{"compound": "LaCoSi2", "space_group": "Cmcm, no. 63", "method": "PBEsol", "E_f [eV/atom]": -0.8}
{"compound": "Y3GaSe2", "space_group": "Immm, no. 71", "system": "external pressure of 3 GPa", "method": "PBEsol", "electronic density of states near the Fermi level (within about 0.2 eV) [states/eV per atom]": 0.226}
{"compound": "TaW3Se8", "space_group": "P-6m2", "system": "+1.6% biaxial strain in the (0001) plane, other dimensions held", "method": "r²SCAN", "electronic density of states near the Fermi level (within about 0.4 eV) [states/eV per atom]": 0.200}
{"compound": "ordered Ta0.25Nb1.75N", "space_group": "P3m1, no. 156", "method": "MACE-MPA-0 (machine-learned potential)", "elastic stiffness c44 [GPa]": 46.96, "polycrystalline Poisson's ratio ν (Hill average)": 0.375, "isotropic aggregate V_P [km s⁻¹]": 6.077, "S-wave velocity of the polycrystalline material [km s⁻¹]": 2.716, "Debye temperature derived from elastic moduli [K]": 382.8}
{"compound": "TaPd", "space_group": "Pm-3m, no. 221", "method": "r²SCAN", "atomic volume [Å³/atom]": 17}
{"compound": "Ti3ZnIn2", "space_group": "P4/mmm, no. 123", "method": "LDA", "atomic volume [Å³/atom]": 17}
{"compound": "Ag7Ni3", "space_group": "C2/m, no. 12", "method": "PBEsol", "electronic density of states near the Fermi level (within about 0.2 eV) [states/eV per atom]": 0.671}
{"compound": "NbGaF3", "space_group": "Pm-3m, no. 221", "method": "PET-MAD-S 1.6 (machine-learned potential)", "elastic stiffness c11 [GPa]": 142.7, "elastic stiffness c12 [GPa]": 33.94, "elastic stiffness c44 [GPa]": -28.35}
{"compound": "ordered Ba0.5Ca0.5Ta0.5Nb0.5O3", "space_group": "F-43m, no. 216", "method": "HSE06", "computed bandgap [eV]": 0.0}
{"compound": "CaNbO2", "space_group": "R-3m, no. 166", "method": "TASK", "electronic density of states near the Fermi level (within about 0.4 eV) [states/eV per atom]": 0.271}
{"compound": "CO2", "space_group": "Pnma", "system": "at 0.5 GPa", "method": "HSE06+D3", "atomic volume [Å³/atom]": 14, "experiment": "CO2 (Pa-3) at ambient pressure: volume = 14.82 Å³/atom (150 K, diffraction)"}
{"compound": "SbCl3", "space_group": "P-31m, no. 162", "method": "r2SCAN+rVV10", "theoretical density [g/cm^3]": 3.236, "mean distance to the closest neighbouring atom [Å]": 2.670, "unit cell dimension a [Å]": 6.712, "lattice constant c [Å]": 5.999, "average of the 2 shortest interatomic distances from the Cl site [Å]": 2.670, "experiment": "SbCl3 (orthorhombic, Pnma): density = 3.14 g/cm³ (298 K)"}